Task: estimate the PBEsol result for CoSe (cobalt(II) selenide) in P63/mmc (at a pressure of 3 GPa).
Answer: lowest ω_opt(Γ) (< 0 if imaginary) 107.5 cm⁻¹

Task: estimate the LDA result for GaAlNP in P3m1 (+1.6% biaxial strain in the (0001) plane).
Answer: lowest ω_opt(Γ) (< 0 if imaginary) 76.09 cm⁻¹

Q: What does PBE give for CsPbCl3 (cesium lead chloride) in Pm-3m (in the unit cell of CsPbBr3)?
A: The lowest ω_opt(Γ) (< 0 if imaginary) is -83.37 cm⁻¹.

Task: estimate the PET-OMAD-S (machine-learned potential) result for ZnSiN2 (zinc silicon nitride) in P3m1 (-1% uniaxial strain parallel to [0001]).
Answer: lowest ω_opt(Γ) (< 0 if imaginary) 183.6 cm⁻¹

Task: estimate the CHGNet 0.3.0 (machine-learned potential) result for Zn2SeTe in R3m.
Answer: lowest ω_opt(Γ) (< 0 if imaginary) 36.86 cm⁻¹

Task: estimate the PET-OMat-S (machine-learned potential) result for Mg4Cu4S5Se3 in R3m.
Answer: lowest ω_opt(Γ) (< 0 if imaginary) 12.98 cm⁻¹

Task: estimate the PBE result for TaNbW2 in F-43m (at a pressure of 12 GPa).
Answer: lowest ω_opt(Γ) (< 0 if imaginary) 172.7 cm⁻¹

Q: What does PBE give for ScInN2 in P4/mmm?
A: The lowest ω_opt(Γ) (< 0 if imaginary) is 146.0 cm⁻¹.

Q: What does PBEsol give for Al2PAs in P3m1 (-2.4% uniaxial strain parallel to [0001])?
A: The lowest ω_opt(Γ) (< 0 if imaginary) is 77.70 cm⁻¹ and the average ε_∞ is 8.943.

Task: estimate the PET-OMAD-S (machine-learned potential) result for YSc2In2N5 in R3m.
Answer: lowest ω_opt(Γ) (< 0 if imaginary) 82.29 cm⁻¹

Task: estimate the PBEsol result for NaSnN in P63mc.
Answer: lowest ω_opt(Γ) (< 0 if imaginary) 36.55 cm⁻¹, average ε_∞ 8.392 and directionally averaged long-wavelength refractive index 2.897

Task: estimate the r²SCAN result for MgSnN2 (magnesium tin nitride) in P3m1 (in the unit cell of MgGeN2).
Answer: lowest ω_opt(Γ) (< 0 if imaginary) 95.35 cm⁻¹

Q: What does PBE give for TaIr3 in Pm-3m (in the unit cell of HfIr3)?
A: The lowest ω_opt(Γ) (< 0 if imaginary) is 109.0 cm⁻¹.

Task: estimate the GFN1-xTB (tight binding) result for Al6PAs5 in Pm.
Answer: lowest ω_opt(Γ) (< 0 if imaginary) 44.56 cm⁻¹

Q: What does PBEsol give for InAlSb2 in Pmn21 (-1.5% isotropic strain within the (100) plane)?
A: The lowest ω_opt(Γ) (< 0 if imaginary) is 27.04 cm⁻¹.

Q: What does rVV10 give for graphite (C) in P63/mmc?
A: The lowest ω_opt(Γ) (< 0 if imaginary) is 40.92 cm⁻¹.

Q: What does LDA give for IrInP in F-43m?
A: The lowest ω_opt(Γ) (< 0 if imaginary) is 97.76 cm⁻¹.

Q: What does PET-MAD-S 1.6 (machine-learned potential) give for TiSiO4 (titanium orthosilicate) in Cmmm (+3% biaxial strain in (001), no Poisson relaxation)?
A: The lowest ω_opt(Γ) (< 0 if imaginary) is -41.29 cm⁻¹.

Q: What does PBEsol give for Ru4N in Pm-3m (in the unit cell of Fe4N)?
A: The lowest ω_opt(Γ) (< 0 if imaginary) is -160.8 cm⁻¹.

Q: What does MACE-MPA-0 (machine-learned potential) give for Sn2GeSiS8 in Cmm2?
A: The lowest ω_opt(Γ) (< 0 if imaginary) is -227.4 cm⁻¹.

Task: estimate the SevenNet-l3i5 (machine-learned potential) result for marcasite-type iron diselenide (+1% isotropic strain within the (010) plane).
Answer: lowest ω_opt(Γ) (< 0 if imaginary) 122.6 cm⁻¹

Q: What does PBEsol give for vacancy-ordered double perovskite Cs2PtCl6 in Fm-3m (-1.5% biaxial strain in the (001) plane)?
A: The lowest ω_opt(Γ) (< 0 if imaginary) is 48.87 cm⁻¹, the average ε_∞ is 3.306 and the directionally averaged long-wavelength refractive index is 1.818.
Experiment gives Cs2PtCl6 (Fm-3m) a refractive index of 1.757 (on a powder).

Q: What does PBEsol give for RbLiGe2 in Imm2?
A: The lowest ω_opt(Γ) (< 0 if imaginary) is 11.16 cm⁻¹.

Q: What does MACE-MPA-0 (machine-learned potential) give for PtGe3Se3Te in P4/mmm?
A: The lowest ω_opt(Γ) (< 0 if imaginary) is -61.92 cm⁻¹.